PBE gives Hf2ZrW3N6 [P3] (remark: doubtful: it includes the strain energy of another functional's geometry) an E$_{f}$ of -1.08 eV/atom. LDA predicts that monoclinic AgSO$_{3}$F (silver fluorosulfate) [C2/m] (remark: doubtful: it includes the strain energy of another functional's geometry) has an E$_{f}$ of -1.31 eV/atom. LAK predicts that orthorhombic AsSbSeTe$_{2}$ [Imm2] (remark: doubtful: it includes the strain energy of another functional's geometry) has an E$_{f}$ of 0.27 eV/atom. PBE gives monoclinic In$_{2}$Ga$_{4}$PAs$_{5}$ [Pm] an E$_{f}$ of -0.30 eV/atom. PBE predicts that L12 Ag$_{3}$Au has an E$_{f}$ of -0.05 eV/atom. PET-MAD-S 1.6 (machine-learned potential) predicts that a sheet of tetragonal SnCuS$_{2}$ [P4mm] (number of layers: 1) (remark: doubtful: it includes the strain energy of another functional's geometry) has an E$_{f}$ of -0.14 eV/atom. RPBE gives orthorhombic KAgAlF$_{5}$ [Pmmm] an E$_{f}$ of -2.76 eV/atom. optB88-vdW gives cubic NiSi$_{2}$ (nickel disilicide) [Fm$\bar{3}$m] (remark: doubtful: it includes the strain energy of another functional's geometry) an E$_{f}$ of -0.24 eV/atom. Experiment gives it a formation enthalpy of -20.85 kcal/mol (298 K). MACE-MPA-0 (machine-learned potential) predicts that ScGe2SbSe5 [P3m1] (remark: doubtful: it includes the strain energy of another functional's geometry) has an E$_{f}$ of -0.62 eV/atom. LDA predicts that monoclinic SnPtS$_{4}$ [C2/m] (remark: doubtful: it includes the strain energy of another functional's geometry) has an E$_{f}$ of -0.55 eV/atom. LDA predicts that monoclinic Ga$_{3}$Te$_{2}$Se [Cm] (remark: doubtful: it includes the strain energy of another functional's geometry) has an E$_{f}$ of -0.38 eV/atom. SevenNet-0 (machine-learned potential) gives rhombohedral AgCuAl$_{2}$ [R3m] an E$_{f}$ of -0.05 eV/atom. LDA gives orthorhombic GaAl$_{5}$P$_{6}$ [Pmm2] (remark: doubtful: it includes the strain energy of another functional's geometry) an E$_{f}$ of -0.56 eV/atom. PBEsol predicts that rhombohedral TaSiC$_{2}$ [R3m] has an E$_{f}$ of 0.09 eV/atom. PBE gives Bh-ordered CoPt (remark: doubtful: it includes the strain energy of another functional's geometry) an E$_{f}$ of -0.02 eV/atom. In the lab, CoPt (P4/mmm) shows a formation enthalpy of -26.8 kJ/mol (ordered). PBE predicts that tetragonal ScTaO$_{4}$ (scandium tantalate) [I4$_{1}$md] (remark: doubtful: it includes the strain energy of another functional's geometry) has an E$_{f}$ of -3.22 eV/atom. vdW-DF2 gives LiNiO6I [P312] (remark: doubtful: it includes the strain energy of another functional's geometry) an E$_{f}$ of -0.62 eV/atom. RPBE gives ferroelectric lithium niobate (remark: doubtful: it includes the strain energy of another functional's geometry) an E$_{f}$ of -2.43 eV/atom. Experiment gives it a formation enthalpy of -1342 kJ/mol (rhombohedral, powder, 298 K, oxide melt solution calorimetry with thermochemical cycle). LDA gives antimonselite (antimony triselenide) an E$_{f}$ of -0.21 eV/atom. Experimentally, Sb2Se3 (Pnma) has a formation enthalpy of -30.5 kcal/mol (298 K, high-temperature calorimetry). LDA predicts that rhombohedral ScGaAl$_{2}$O$_{6}$ [R3] has an E$_{f}$ of -3.26 eV/atom. PBE predicts that WMoN2 [P3m1] (remark: doubtful: it includes the strain energy of another functional's geometry) has an E$_{f}$ of -0.12 eV/atom. TPSS gives rhombohedral Al$_{3}$In$_{3}$WO$_{12}$ [R3] (remark: doubtful: it includes the strain energy of another functional's geometry) an E$_{f}$ of -2.20 eV/atom. r2SCAN+D3(BJ)-ATM predicts that Y2Ga2AlInN6 [P1] has an E$_{f}$ of -1.08 eV/atom. optB88-vdW predicts that orthorhombic Si$_{5}$C$_{3}$Ge$_{2}$ [Imm2] (remark: doubtful: it includes the strain energy of another functional's geometry) has an E$_{f}$ of 0.22 eV/atom.